DFT results

compound & symmetry & system & theory & remark & result & measured \\
\hline
TiPtSi & F-43m & - & r2SCAN & - & lowest zone-center optical phonon frequency (negative if imaginary) 256.7 cm-1; directionally averaged lattice thermal conductivity κ_L at 300 K 29.51 W/m·K; orientation-averaged phonon thermal conductivity at 300 K for isotopically pure material 30.94 W/m·K & - \\
SiSn & Pmma & ε_biax = +1.2% in the (001) plane & GFN1-xTB (tight binding) & - & E(ε) − E(0) 2.035 meV atom⁻¹; mean in-plane normal stress in the tension-positive convention 1.003 GPa & - \\
arsenic(III) sulfide (As2S3) & Pnma & - & evGW@r²SCAN & - & theoretical energy band gap 1.9 eV & As2S3 (monoclinic alpha (orpiment), P21/c): band gap 2.7 eV (optical absorption) \\
HgZnSeS & Cc & uniaxially strained by +2.4% along [010] & PBEsol & - & lowest zone-center optical phonon frequency (negative if imaginary) 33.45 cm-1 & - \\
Sr2CaMgO4 & Cmmm & - & r2SCAN & doubtful: the cell and its end members may not have kept one structure & energy of mixing ΔE_mix (reference states: Ca3MgO4 and Sr3MgO4, both in space group Cmmm) 63.61 meV atom⁻¹ & - \\
YAlO2S & P4mm & - & r2SCAN & - & theoretical energy band gap 4.0 eV & - \\
SrAg5 & F-43m & at 0.5 GPa & r²SCAN+D3(BJ)+SOC & - & volume 20 Å³ per atom & SrAg5 (P6/mmm) at ambient pressure: volume 21.29 Å³/atom (diffraction) \\
Be2Zn3S4Se & I-4m2 & - & GW (G₀W₀@r²SCAN) & - & theoretical energy band gap 4.2 eV & - \\
Mg2Zn5Te7 & R3m & - & PBEsol & without LO-TO splitting & maximum zone-center phonon frequency (no LO-TO splitting) 292 cm-1 & - \\
Li4SrBi2 & R-3m & - & PBEsol & doubtful & average electronic part of the relative permittivity 11.48; directionally averaged lattice thermal conductivity κ_L at 300 K 2.123 W/m·K; in-plane (⊥ c) lattice thermal conductivity at 300 K 2.412 W/m·K; lattice thermal conductivity κ_L along c at 300 K 1.547 W/m·K; orientation-averaged phonon thermal conductivity at 300 K for isotopically pure material 2.129 W/m·K; directionally averaged long-wavelength refractive index 3.388 & - \\
Y3AsTe2 & P-3m1 & - & r²SCAN+SOC & - & E_f -1.7 eV atom⁻¹ & - \\
rutile SnO2 & P42/mnm & +2% biaxial strain in the (100) plane & rigid-ion Morse (force field) & - & lowest zone-center optical phonon frequency (negative if imaginary) 169.2 cm-1 & - \\
NbHfTaC3 & Imm2 & - & PET-OMAD-S (machine-learned potential) & without LO-TO splitting & maximum zone-center phonon frequency (no LO-TO splitting) 648 cm-1 & - \\
Nb2V3Zn & Amm2 & - & PET-OMAD-S (machine-learned potential) & - & Hill shear modulus 33.62 GPa; VRH Young's modulus 94.04 GPa; highest Γ-point phonon frequency of the simulation cell 265.6 cm-1; energy of mixing ΔE_mix (reference states: V5Zn and Nb5Zn, both in space group Cmmm) 34.64 meV atom⁻¹; polycrystalline Poisson's ratio ν (Hill average) 0.399; polycrystalline longitudinal sound velocity 5.114 km/s & - \\
NaAg4Br5 & I4/mmm & +1.6% biaxial strain in the (001) plane, other dimensions held & vdW-DF-C09 & - & E(ε) − E(0) 4.035 meV atom⁻¹; mean in-plane normal stress in the tension-positive convention 1.642 GPa & - \\
Sb4O4TeS & Cmmm & - & PBEsol & - & mean density of states in a window of roughly ±0.2 eV centred on E_F 0.093 states/eV per atom & - \\